## Lu4Sr3O9 [R3]
r²SCAN+D3(BJ) results
volume per atom: 15 Å3/atom

## CaO [P42/mnm]
r²SCAN results
volume per atom: 18 Å3/atom
experiment: CaO (Fm-3m): volume = 13.92 Å³/atom (298 K, diffraction)

## Ba2SeH2 [I4/mmm]
r²SCAN results
formation energy: -1.3 eV per atom

## Hf3STe5 [P3m1]
r²SCAN+rVV10 results
volume per atom: 29 Å3/atom

## MnCo [Pm-3m]
LAK results
net magnetization: 2.5 μ_B/atom

## ZnCd2O3 [Cc]
SevenNet-0 (machine-learned potential) results
remark: without LO-TO splitting
top zone-centre optical mode: 481 cm⁻¹

## BiSAt [P21/m], uniaxial [100] strain of +4.5%, laterally clamped
rVV10 results
lowest zone-centre optic mode frequency (negative when imaginary): 34.80 cm⁻¹

## WBi6O12 [R-3], [1-100]–[11-20] shear strain: +1.5%
HLE17 results
calculated E_g (direct): 2.827 eV

## GaIn3S6 [R3]
r²SCAN results
directionally averaged hole effective mass (harmonic mean): 0.688 mₑ

## TiSiO4 [Cmmm], +1.5% shear strain between [010] and [001]
r²SCAN results
energy difference ΔE with respect to the unstrained lattice: 0.817 meV atom⁻¹
shear stress: 1.918 GPa

## InY3N [Pm-3m], +2.25% equibiaxial strain in (001)
LDA results
density of states N(E) averaged over approximately E_F ± 0.2 eV: 0.383 states/eV per atom
energy difference ΔE with respect to the unstrained lattice: 14.31 meV atom⁻¹
average in-plane stress (tensile positive): 4.719 GPa

## Al4Sr [I4/mmm], in the unit cell of SrMg4
r²SCAN+rVV10 results
calculated band gap: 0.0 eV

## SiC [Imm2], +1.5% equibiaxial strain in (001)
r²SCAN results
lowest zone-centre optic mode frequency (negative when imaginary): 327.1 cm⁻¹

## BaSrTa2N2O4 [I4mm]
r²SCAN results
lattice parameter a: 5.680 Å
lattice parameter c: 8.605 Å
calculated density: 8.120 g/cm³
nearest-neighbor distance averaged over all atoms: 2.103 Å

## Ge4Sn [R3m]
r²SCAN results
remark: without LO-TO splitting
top zone-centre optical mode: 279 cm⁻¹

## ferroelectric NbLiO3
HSE06 results
calculated E_g (direct): 5.105 eV
experiment: smallest direct gap = 4.3 eV (single crystal, 298 K, direct transition)

## AuRb3C4N4 [R3c]
PET-OMat-S (machine-learned potential) results
volume per atom: 23 Å3/atom

## SnPbSSe [R3m], uniaxial strain ε = +1.6% along [1-100]
B1WC results
calculated E_g (direct): 0.592 eV

## CdNa2GeS4 [I-4]
MACE-MPA-0 (machine-learned potential) results
remark: without LO-TO splitting
top zone-centre optical mode: 349 cm⁻¹

## Ti2V2Au [I4/mmm]
PBEsol results
volume per atom: 15 Å3/atom

## Cd4S3Te [Cm], uniaxial strain ε = -0.5% along [100]
LDA results
energy difference ΔE with respect to the unstrained lattice: 0.097 meV atom⁻¹
axial stress under uniaxial loading (tensile positive): -0.235 GPa

## BaPdGe3 [I4mm], -3% uniaxial strain along [110]
r²SCAN results
lattice parameter a: 4.539 Å
lattice parameter c: 10.47 Å
calculated density: 7.111 g/cm³
nearest-neighbor distance averaged over all atoms: 2.711 Å
minimum first-shell distance around Ge: 2.534 Å
first-shell Ge bond distance (max.): 2.714 Å
experiment: unstrained BaPdGe3 (I4mm): a = 4.551 Å (single crystal, single-crystal X-ray diffraction)

## NbCaNO2 [P4mm]
r²SCAN results
remark: doubtful
directionally averaged hole effective mass (harmonic mean): 1.114 mₑ

## ZnMgO2 [Cmmm], +0.75% equibiaxial strain in (001)
rigid-ion Morse (force field) results
volume per atom: 12 Å3/atom

## CdMg2S2Se [R3m], at 4 GPa
rev-vdW-DF2 results
volume per atom: 24 Å3/atom

## B2 AuZn [Pm-3m]
LDA results
remark: without LO-TO splitting
top zone-centre optical mode: 148 cm⁻¹

## Mg2Sn3O8 [C2/m]
PBEsol results
frequency of the highest optical mode at Γ in the computed cell: 661.7 cm⁻¹

## Ga2Cr5Hf [P-4m2]
r²SCAN results
calculated density: 9.114 g/cm³
nearest-neighbor distance averaged over all atoms: 2.323 Å
lattice parameter a: 4.735 Å
lattice parameter c: 4.697 Å
average distance from the Hf site to its 2 nearest neighbors: 2.349 Å

## rutile GeO2, uniaxial [110] strain of +2.4%, laterally clamped
TASK results
calculated E_g (direct): 2.868 eV
experiment: unstrained GeO2 (rutile, P42/mnm): band gap = 4.68 eV

## La2Gd2O3N [Pm]
PBEsol results
net magnetization: 1.7 μ_B/atom

## TiMo5Sb2 [P-4m2]
r²SCAN+SOC results
formation energy: -0.1 eV per atom

## CaBa [R-3m]
SOGGA11 results
density of states N(E) averaged over approximately E_F ± 0.2 eV: 1.748 states/eV per atom
⟨v_F⟩: 2.358 10⁵ m/s
direction-averaged Drude plasma frequency: 2.076 eV
Drude ħω_p (ab-plane component): 2.292 eV
unscreened plasma frequency along c: 1.557 eV
product of resistivity and electron mean free path, averaged over directions: 32.73 10⁻¹⁶ Ω m²